DFT results

Calculations on the (110) surface of B2 TiZn in Pm-3m (6.6 Å film) with DFT-PBE yield a vacuum work function of 4.35 eV.
With DFT-PBE, we obtain for the (100) surface of rutile WO2 (t_film = 7.5 Å) a vacuum work function of 6.06 eV. Measurements on WO2 (P21/c) find a work function of 4.95 eV.
With DFT-PBEsol, we obtain for the (111) surface of Al (t_film = 11.7 Å) a vacuum work function of 4.16 eV. Measurements on it find a work function of 4.24 eV ((111) face, clean surface).
Calculations on the (010) surface of NiSb2 in Pnnm (6.3 Å film) with DFT-r2SCAN yield a vacuum work function of 4.44 eV.
Calculations on the (110) surface of PtSn4 in Ccce (5.6 Å film) with DFT-r2SCAN yield a vacuum work function of 4.47 eV. Experimentally, PtSn4 (orthorhombic PtSn4, Ccce) has a work function of 4.7 eV (film, (010) face, photoemission secondary electron cut-off).
Calculations on the v(Se)^{×} defect (site 2 of 4) in a sheet of TaNbWSe4S2 (periodic cell with 27 atoms) with DFT-PBEsol yield a vacuum work function of 5.16 eV.
Calculations on the (11-20) surface of ZrMoN2 in P-6m2 (t_film = 8.8 Å) with DFT-PBEsol yield a vacuum work function of 3.84 eV.
With DFT-PBEsol, we obtain for the (100) surface of tetragonal rutile VO2 (t_film = 11.4 Å) (remark: doubtful) a vacuum work function of 5.73 eV. Measurements on VO2 (P21/c) find a work function of 4.81 eV.
With DFT-PBE, we obtain for the (001) surface of ZnPt in P213 (t_film = 9.7 Å) a vacuum work function of 4.85 eV.
With DFT-r2SCAN, we obtain for the (100) surface of Zr2Au in I4/mmm (t_film = 8.3 Å) a vacuum work function of 3.40 eV.
With DFT-PBEsol, we obtain for the (010) surface of Ta4WC5 in Immm (t_film = 4.4 Å) a vacuum work function of 3.63 eV.
Calculations on a (001) film of Ti3GaAl2 (about 14 Å thick ({101} on the underlying tetragonal axes)) with DFT-PBEsol yield a vacuum work function of 4.19 eV.
With DFT-PBE, we obtain for the (010) surface of Fe3CoPdNi in Amm2 (t_film = 7.4 Å) a vacuum work function of 4.56 eV.
With DFT (LDA), we obtain for the (010) surface of CoWP in Pnma (7.5 Å film) a vacuum work function of 5.10 eV.
With DFT-PBE, we obtain for a 2D form of FeNiI4 a vacuum work function of 4.92 eV.
With r2SCAN+rVV10, we obtain for a (111)-oriented slab of AuBi2 (thickness of about 8 Å, with substitution of the outermost Bi by Ag) a vacuum work function of 4.62 eV.